rev-vdW-DF2 run on NbMo3Se6Te2 (P3m1), -1.6% biaxial strain in the (0001) plane finished: cell volume per atom = 21.4 Å^3/atom
SOGGA run on Li2RaGeSe4 (No. 121), -2.4% axial strain along [100] at fixed cross-section finished: hole effective mass m_h* harmonically averaged over directions = 0.723 m₀, E_strained − E_unstrained = 3.227 meV per atom, stress along the uniaxial loading direction (positive for tension) = -1.641 GPa
r2SCAN meta-GGA run on Cu2WO5 (copper tungsten oxide) (No. 12) finished: density of states within about 0.4 eV of the Fermi energy = 0.249 states/eV per atom, spin polarisation in the vicinity of the Fermi level = 6.62 %, highest spin magnetic moment among all atomic sites = 0.593 μ_B
WC run on Ga5PAs4 (No. 166) (remark: doubtful: it includes the strain energy of another functional's geometry) finished: ΔE_f = -0.06 eV/atom
r²SCAN+rVV10 run on W2Mo2Se3Te5 (No. 156) finished: calculated direct band gap = 0.775 eV
rMGGAC run on C6H8Te4 (P1), at 4 GPa finished: calculated direct band gap = 0.788 eV
r2SCAN meta-GGA run on Hf2FeNi9 (P4/mmm) finished: magnetic moment = 0.45 Bohr magnetons per atom
PET-OMat-S (machine-learned potential) run on V3NbAl2N2 (vanadium niobium aluminum nitride) (No. 156), biaxially strained by -1.5% in the (11-20) plane finished: E_strained − E_unstrained = 6.445 meV per atom, average in-plane stress (tensile positive) = -5.472 GPa
DFT (PBEsol) run on KCdFBrCl (Cm) finished: cell volume per atom = 25.9 Å^3/atom
SevenNet-l3i5 (machine-learned potential) run on AgPd4Sn (F-43m) finished: cell volume per atom = 17.5 Å^3/atom
EAM (force field) run on intermetallic Ag8Al (No. 139) (remark: without LO-TO splitting) finished: highest optical phonon frequency at Γ = 215 cm^-1
AM05 run on Cs2CrClBr5 (No. 107), AFM stacking of FM (110) layers finished: magnetic moment = 0.00 Bohr magnetons per atom
DFT (PBEsol) run on PdCo2PtGe2 (palladium cobalt platinum germanide) (No. 38), pressure: 4.5 GPa finished: maximum distance from Ge to its first-shell neighbors = 2.904 Å, volume change = -2.252 %
HSE06 hybrid DFT run on CsNa2Au3Sb2 (cesium sodium gold antimonide) (No. 166) finished: mass density = 7.226 g/cm^3, average nearest-neighbour interatomic distance = 3.002 Å, unit-cell edge length a = 6.076 Å, c = 21.85 Å, average distance from the Na site to its 14 nearest neighbors = 3.601 Å
DFT (PBEsol) run on MgKCl3 (magnesium potassium chloride) (No. 148) finished: ΔE_f = -1.94 eV/atom
PET-OMat-S (machine-learned potential) run on intermetallic Ru3Co5 (No. 65) finished: Hill shear modulus = 124.2 GPa, E_VRH = 299.2 GPa, Poisson's ratio (Voigt–Reuss–Hill average) = 0.204, polycrystalline longitudinal sound velocity = 5.636 km s⁻¹, speed of sound (shear waves, polycrystal) = 3.437 km s⁻¹, θ_D from the mean sound velocity = 496.4 K
r2SCAN meta-GGA run on intermetallic Hf2Pt3 (No. 63), constrained to the Ti2Pt3 lattice finished: density of states within about 0.2 eV of the Fermi energy = 0.406 states/eV per atom
MACE-MPA-0 (machine-learned potential) run on IrRu5 (Cmmm), at 3 GPa finished: cell volume per atom = 14.0 Å^3/atom
DFT (PBEsol) run on Na2UO4 (sodium monouranate) (No. 55) (remark: without LO-TO splitting) finished: highest optical phonon frequency at Γ = 747 cm^-1
HSE06 hybrid DFT run on HfCrN (P4/nmm), -1% uniaxial strain along [001] finished: cell volume per atom = 11.7 Å^3/atom
r2SCAN meta-GGA run on Lu2S3 (lutetium sulfide) (No. 70) finished: mass density = 6.145 g/cm^3, average nearest-neighbour interatomic distance = 2.665 Å, unit-cell edge length a = 7.738 Å, lattice constant b = 10.83 Å, c = 23.02 Å, average distance from the Lu site to its 6 nearest neighbors = 2.683 Å [observed: Lu2S3 (corundum, R-3c): density 6.26 g/cm³]
PET-OMat-S (machine-learned potential) run on intermetallic Ti2MnRu3 (No. 123) finished: cell volume per atom = 14.3 Å^3/atom
r2SCAN meta-GGA run on TiWO5 (titanium tungsten oxide) (No. 38), (010) in-plane biaxial strain of -3%, no out-of-plane cell relaxation finished: average nearest-neighbour interatomic distance = 1.855 Å, minimum first-shell coordination distance d_min of Ti = 1.831 Å, maximum distance from Ti to its first-shell neighbors = 1.973 Å
MACE-MPA-0 (machine-learned potential) run on Ta2NbGe3C6 (No. 156) finished: Hill shear modulus = 59.10 GPa, E_VRH = 160.5 GPa, c11 = 289.8 GPa, c12 = 126.9 GPa, c13 = 143.2 GPa, c33 = 289.2 GPa
r2SCAN meta-GGA run on W (tungsten) (No. 229), [111] axis strained uniaxially by -1.5% finished: cell volume per atom = 15.9 Å^3/atom [observed: unstrained W (Im-3m): volume 15.85 Å³/atom (diffraction)]
N12 run on Al7PSb6 (No. 119) finished: lowest zone-center optical phonon frequency (negative if imaginary) = -56.99 cm^-1
r2SCAN meta-GGA run on Y4SnGeSe2 (P2/m), on the lattice of Sc4SnGeSe2 finished: density of states within about 0.2 eV of the Fermi energy = 0.235 states/eV per atom
r²SCAN+SOC run on intermetallic AgCu2Bi4 (No. 166) (remark: doubtful: it relaxed to a cell whose proportions differ from the given one's by over 8%) finished: calculated VBM–CBM gap = 0.00 eV
LC-ωPBE run on Al6PAs5 (R3) finished: calculated direct band gap = 7.267 eV
MACE-MPA-0 (machine-learned potential) run on TiTaV2O6 (R3) finished: Hill shear modulus = 59.29 GPa, E_VRH = 160.9 GPa, c11 = 257.2 GPa, c12 = 147.6 GPa, c13 = 158.4 GPa, c33 = 248.8 GPa
rMS-RPBEl run on Ag2Cr2TiSe6 (P-31m) finished: highest spin magnetic moment among all atomic sites = 3.011 μ_B
DFT-LDA run on K2FeSe2O6 (No. 166) (remark: doubtful: it includes the strain energy of another functional's geometry) finished: ΔE_f = -1.45 eV/atom